Calculated properties

Compound	Symmetry	measured	Functional	Average volume per atom [Å³/atom]
tetragonal IrCoLaGe2	I-4m2, tetragonal	-	r2SCAN+rVV10	17.7
Zr2Au2AlGa	P-4m2	-	N12	20.2
trigonal Mg2SeI2	P-3m1, trigonal	-	SevenNet-l3i5+D3(BJ) (machine-learned potential)	27.9
Sr2CaV2O7	Amm2	-	DFT-PBEsol	11.8
orthorhombic Cu6Ni6Ag2Co	Fmm2, orthorhombic	-	MACE-MPA-0 (machine-learned potential)	12.3
triclinic Ni7Co4Fe	P-1, triclinic	-	DFT-r2SCAN	10.7
monoclinic NiPd2Pt2Fe4	C2/m, monoclinic	-	PET-OMat-S (machine-learned potential)	13.6
tetragonal ZrTbSb	I4/mmm, tetragonal	-	SevenNet-0 (machine-learned potential)	25.7
monoclinic aluminum orthoniobate	-	-	PET-OMat-S (machine-learned potential)	12.2
orthorhombic ScCa3NSb2	Immm, orthorhombic	-	GAM	25.3
ullmannite-type BiIrTe	-	-	DFT-PBEsol	23.1
tetragonal InCd2CuS4	I-42m, tetragonal	-	DFT-HSE06	23.6
orthorhombic RbI3 (rubidium triiodide)	Pnma, orthorhombic	-	PET-OMat-S (machine-learned potential)	49.0
orthorhombic Au2O3 (gold sesquioxide)	Fdd2, orthorhombic	volume = 12.95 Å³/atom (diffraction)	DFT-HSE06	13.3
Ru3Ir2Ni	P3m1	-	SevenNet-l3i5 (machine-learned potential)	14.0
Sr3V2O8	R-3m	volume = 14.10 Å³/atom (diffraction)	PET-OMAD-S+D3(BJ) (machine-learned potential)	13.4
tetragonal Sn5AgSb4	I4/mmm, tetragonal	-	PET-MAD-S 1.6 (machine-learned potential)	27.8
monoclinic Co16MoFe	C2/m, monoclinic	-	DFT-PBEsol	10.6
LaPtGa2Al	Imm2	-	DFT-PBEsol	19.6
orthorhombic Ni2Ru3Mo	Amm2, orthorhombic	-	DFT-PBEsol	12.8
ZrPt6Ag	P4/mmm	-	EAM (force field)	16.1
tetragonal WSnCdO6	P42nm, tetragonal	-	DFT-HSE06	12.3
orthorhombic Pd4Se	Fdd2, orthorhombic	-	DFT-PBEsol	15.4
ZnAs2	Pna21	ZnAs2 (P21/c): volume = 23.29 Å³/atom (diffraction)	DFT-PBEsol	23.1